Simulation summary

MgAl2S4 (Pnma), +2.25% biaxial strain in the (010) plane
functional: HSE06@PBE
calculated Eg^dir: 3.876 eV
experiment: unstrained MgAl2S4 (Pnma): band gap = 4.33 eV (single crystal, 13 K, optical absorption)

strontium tin titanium oxide (Sr₃SnTi₂O₉) (Cmmm, orthorhombic), +0.8% (001) biaxial strain
functional: DFT-PBEsol
calculated Eg^dir: 2.549 eV

SnSiO4 (Cmmm), +1.6% biaxial strain in the (100) plane, other dimensions held
functional: HSE06@PBE
calculated Eg^dir: 3.268 eV

Ge₂SiN₄ (Imma, orthorhombic)
functional: DFT (r2SCAN)
calculated Eg^dir: 2.887 eV

AlBN₂ (R3m, rhombohedral), +1% equibiaxial strain in (0001), other strain components zero
functional: DFT (LDA)
calculated Eg^dir: 3.903 eV

cubic perovskite potassium metaniobate, -0.75% (110) biaxial strain
functional: DFT (r2SCAN)
calculated Eg^dir: 2.555 eV

AlBiO4 (P3221)
functional: HSE06@PBE
calculated Eg^dir: 2.884 eV

GeSiO4 (Cmmm), +1% uniaxial strain along [100]
functional: hybrid DFT (HSE06)
calculated Eg^dir: 4.316 eV

silver sodium bromide (AgNaBr₂) (R3̄m, rhombohedral)
functional: DFT-PBEsol
calculated Eg^dir: 2.103 eV

magnesium tin oxide (MgSn₂O₅) (Cmcm, orthorhombic), under uniaxial strain of -1% in the [010] direction
functional: DFT-PBEsol
calculated Eg^dir: 2.153 eV

Bi₂SbAsSe₃Te₃, free-standing 2D crystal
functional: hybrid DFT (HSE06)
calculated Eg^dir: 1.345 eV

CuPt-ordered Ga2PAs (R3m), +2% biaxial strain in the (0001) plane
functional: PBE0@PBE
calculated Eg^dir: 2.053 eV
experiment: GaP0.5As0.5 (alloy, F-43m): smallest direct gap = 2.04 eV (polycrystal, 1e+17 carriers per cm³, 300 K, electroreflectance)